Calculated properties

With rVV10, we obtain for huntite-type YAl3(BO3)4 a stiffness matrix element C33 of 254 GPa, a stiffness matrix element C44 of 68.9 GPa and a stiffness matrix element C66 of 102 GPa. Measurements on YAl3(BO3)4 (R32) find a C33 of 270.9 GPa (295 K, ultrasonic pulse-echo) and a C44 of 74.9 GPa (295 K, ultrasonic pulse-echo).

With r2SCAN+D4, we obtain for chalcopyrite CdSnAs2 a stiffness matrix element C33 of 77.0 GPa, a stiffness matrix element C44 of 35.6 GPa and a stiffness matrix element C66 of 34.4 GPa.